| compound | space group | functional | remark | formation energy [eV/atom] | measured |
|---|---|---|---|---|---|
| Ag₈SiS₆ | Pna2₁ | OFR2 | it relaxed far from the starting structure | -0.23 | - |
| NaCl-type SrO | - | optB86b-vdW | - | -2.96 | formation enthalpy -590.4 kJ/mol (298 K) |
| ZrCuRbSe₃ | Cmcm | RPBE | - | -1.08 | - |
| SnP₂S₆ | R3 | HSE06, corrected for spin-orbit coupling | - | -0.33 | - |
| orthorhombic MnEuO₃ | - | optB88-vdW | - | -2.71 | - |
| Heusler GaTiCo₂ | - | revPBE | - | -0.49 | formation enthalpy -217 kJ/mol (give or take 0.027, at 298 K, by direct synthesis calorimetry) |
| In₅CoCe | P4/mmm | LAK | - | -0.30 | - |
| EuK₂SiSe₅ | P2₁/c | rev-vdW-DF2 | - | -1.12 | - |